DFT results

Compound  Space group  System  Theory  Remark  Result  lab value
ScIn₃C₃ (112̄0)  P6̄m2  7.6 Å film  GGA-PBEsol  -  work function Φ 3.76 eV  -
TiNb₃C₂N₂ (112̄0)  P6̄m2  6.1 Å film  WC  -  work function Φ 3.64 eV  -
Ga₂AlAs₃ (010)  Imm2  12.2 Å film  DFT-LDA  doubtful: it includes the strain energy of another functional's geometry  surface energy γ 0.77 J m-2  -
Hg₆SSe₂Te₃  P3m1  neutral mercury vacancy (site 6 of 6), 36-atom cell, from the pure elements  LAK  doubtful: it includes the strain energy of another functional's geometry  E_form 1.09 eV  -
Al₅PAs₃Sb (010)  Imm2  6.1 Å film  GGA-PBE  -  surface energy γ 0.72 J m-2  -
LiCuTi4S8  F-43m  -  r²SCAN  doubtful  density of electronic states g(E) within roughly 0.4 eV on either side of the Fermi level 0.475 states/eV per atom  -
Ba4F4BrClI2  I4mm  -  GGA-PBEsol  doubtful  hole conductivity effective mass (directional harmonic mean) 1.105 m0  -
HfTi3N2  Amm2  (010) surface, 3.5 Å film  rev-vdW-DF2  -  work function Φ 3.84 eV  -
Ta₂CoNiSi₂  R3m  -  GGA-PBE  -  density of electronic states g(E) within roughly 0.4 eV on either side of the Fermi level 0.479 states/eV per atom  -
Ru₂Al₃  I4/mmm  -  BLYP  -  density of electronic states g(E) within roughly 0.2 eV on either side of the Fermi level 0.277 states/eV per atom  -
ordered W₀.₅Mo₀.₅Se₂  C2/m  two-dimensional crystal, 1 layer  DFT-LDA  -  calculated bandgap energy 1.62 eV  W0.5Mo0.5Se2 (monolayer, P63/mmc): optical gap 1.57 eV (monolayer, 300 K, photoluminescence)
fcc elemental ruthenium  -  iron at a substitutional site, 1 in 27  DFT-LDA  -  density of electronic states g(E) within roughly 0.4 eV on either side of the Fermi level 1.057 states/eV per atom; DOS spin polarization near E_F -1.79 %; net spin magnetisation per cell 0.836 μ_B; largest local magnetic moment (spin contribution) 1.229 μ_B  -
Mo (molybdenum)  -  (110) face, 4.5 Å film  r2SCAN+rVV10  doubtful: it includes the strain energy of another functional's geometry  surface energy γ 3.20 J m-2  Mo (bcc, Im-3m): mean surface energy 2.2 J/m²
Ru₂CoNi₃Al₆  Cmmm  neutral carbon interstitial defect, 36-atom cell, from the pure elements  GGA-PBE  -  E_form 2.56 eV  -
ordered Mg₃Sb₀.₅As₁.₅  R3̄m  -  PET-OMat-S (machine-learned potential)  -  average volume per atom 25.3 Å3/atom  -
HfSeTe  P3m1  -  PBE+D3(BJ)  -  unit cell dimension a 3.798 angstrom; lattice constant c 6.381 angstrom; D_calc 8.023 g/cm3; nearest-neighbor distance averaged over all atoms 2.736 angstrom; mean interlayer distance 6.381 angstrom  -